DFT results

Measurements on Li2IrO3 (C2/m) find an ordered moment of 0.4 μB (for Ir, 5.9 K, neutron powder diffraction). According to rVV10, alpha-Li2IrO3 has a spin magnetic moment μS on the iridium atom of 0.00 μB.